DFT results

Zn2SnGeP4 (P1) by SevenNet-l3i5+D3(BJ) (machine-learned potential) => formation energy from the elements -0.18 eV atom⁻¹
orthorhombic Sc3InAl2N6 (Amm2), lattice parameters set to Sc3InGa2N6 values by DFT-HSE06 => calculated band gap Eg 1.87 eV
monoclinic C13H11Br2N2Sb (Cm), 8 GPa by DFT-HSE06 (remark: doubtful: the cell isn't fully relaxed) => calculated min. direct gap 2.797 eV
tetragonal LuScRh2Te2 (P-4m2) by DFT-r2SCAN => formation energy from the elements -1.19 eV atom⁻¹
cubic Li3GaN2 (Ia-3), -1% isotropic strain within the (110) plane by DFT-r2SCAN => mean atomic volume 9.0 Å³/atom; vs lab value: unstrained Li3GaN2 (Ia-3): volume 9.20 Å³/atom (diffraction)
cubic Ba2ZnSeO6 (Fm-3m), uniaxial [001] strain of +2.4% by DFT-r2SCAN => mass per unit volume 6.693 g/cm³, mean distance to the closest neighbouring atom 2.059 Å, maximum first-shell bond length around oxygen 1.846 Å, mean transverse strain ε_trans -0.873 %
trigonal BaCaAg2As2 (P-3m1), uniaxial [11-20] strain of +0.75% by r²SCAN0 => calculated min. direct gap 1.386 eV
monoclinic SbGaS2Se (Cm) by DFT-PBEsol => formation energy from the elements -0.33 eV atom⁻¹